Simulation summary

formula, symmetry, theory, remark, result, expt.
Mn2O3, R-3, DFT (r2SCAN), -, crystal density 5.23 g/cc; formation energy with respect to competing phases 4 meV atom⁻¹; E_coh 5.06 eV per atom, "Mn2O3 (phase not stated): cohesive energy = 4.71 eV per atom (heats of formation); Mn2O3 (α, Ia-3): density = 4.89 g/cm³ (298 K)"
BiRa2O3I, P2_1, hybrid DFT (HSE06), -, calculated energy gap 4.58 eV, -
Na3B5O9, C2, DFT (r2SCAN), -, E_form -2.46 eV per atom, -
tetragonal potassium hexafluoroantimonate, P4_2/mcm, DFT-PBE, -, net spin moment 0.00 μB/atom, -
vanadium monoxide, Amm2, DFT (r2SCAN), -, mean atomic volume 9.7 Å3/atom, VO (Fm-3m): volume = 8.57 Å³/atom (diffraction)
Fe4BaRbP4, P4/mmm, DFT (r2SCAN), -, mean atomic volume 20.0 Å3/atom, -
MnRbO2, P2_1/m, r2SCAN+U+rVV10, -, largest atomic magnetic moment 3.26 Bohr magnetons; magnetization 0.00 T; energy of the lowest non-ferromagnetic order relative to the ferromagnetic state -52 meV per magnetic atom, -
AlNi2Zr2Sb, R3m, DFT (r2SCAN), -, net spin moment 0.00 μB/atom, -
lithium triborate, P1, r2SCAN0, -, calculated minimum direct band gap 9.98 eV; crystal density 2.79 g/cc; formation energy with respect to competing phases 74 meV atom⁻¹, "LiB3O5 (Pna21): band gap = 7.78 eV (298 K, direct), density = 2.474 g/cm³ (single crystal)"
YNiO3, Pnma, DFT-PBE, -, shear modulus μ 71 GPa; Young's modulus E 188 GPa, -
manganese telluride, P6_3/m, DFT-PBEsol, the magnetic order is undecided, net spin moment 0.00 μB/atom, -
CrNbN, P4/nmm, DFT (r2SCAN), -, largest atomic magnetic moment 1.33 Bohr magnetons; magnetization 0.00 T; abs((N_↑ − N_↓)/(N_↑ + N_↓)) at E_F 0.0 %; energy of the lowest non-ferromagnetic order relative to the ferromagnetic state -50 meV per magnetic atom, -
MnMgO3, R3c, r2SCAN+U, -, crystal density 4.47 g/cc; formation energy with respect to competing phases 62 meV atom⁻¹, -
Th2NaK3O6, C2/c, DFT (r2SCAN), -, mean atomic volume 17.8 Å3/atom, volume = 17.76 Å³/atom (diffraction)
CoBiF8, Cmmm, r2SCAN+U, -, crystal density 5.16 g/cc; formation energy with respect to competing phases 28 meV atom⁻¹, -
CuRe2Ti4, I4mm, DFT (r2SCAN), -, net spin moment 0.00 μB/atom, -